Calculated properties

At the r2SCAN+rVV10 level, Co2 Ru1 Ta1 in #123 shows a density of states within about 0.4 eV of the Fermi level of 0.926 states/eV per atom.

At the HSE06 level, B2 RuZr shows a density of states within about 0.4 eV of the Fermi level of 0.204 states/eV per atom and a highest zone-centre vibration of the computed cell of 232.3 cm⁻¹.

According to PBEsol, Rh1 V2 in #227 has a density of states within about 0.2 eV of the Fermi level of 0.521 states/eV per atom, a shear modulus (Hill average) of 92.78 GPa, a Young's modulus (Hill average) of 244.8 GPa, an elastic constant C11 of 313.5 GPa, an elastic constant C12 of 181.9 GPa and an elastic constant C44 of 116.8 GPa.

According to HSEsol+SOC, AuCd-type MoIr has a volume of 14 Å³ per atom. When it is measured, the volume is 14.64 Å³/atom (diffraction).

According to r2SCAN+SOC, Heusler YPd₂Sn has a volume of 19 Å³ per atom. Experiment gives YPd2Sn (Fm-3m) a volume of 18.96 Å³/atom (diffraction).

At the WC level, ordered In₀.₂₅Ga₀.₇₅N in #160 ([1-100], [11-20] shear strain component = +0.75%) shows a theoretical band gap of 0.7 eV. In the lab, In0.25Ga0.75N (alloy, wurtzite, P63mc) shows a band gap of 2.71 eV (film, spectroscopic ellipsometry).

According to PBEsol, GaAlSb2 in I-42d has a volume of 29 Å³ per atom.

At the SevenNet-0 (machine-learned potential) level, Ba3 O18 Pb3 Sr2 Ta4 in #174 shows a transverse speed of sound in a polycrystal of 1.353 km/s and an elastic Debye temperature of 178.4 K.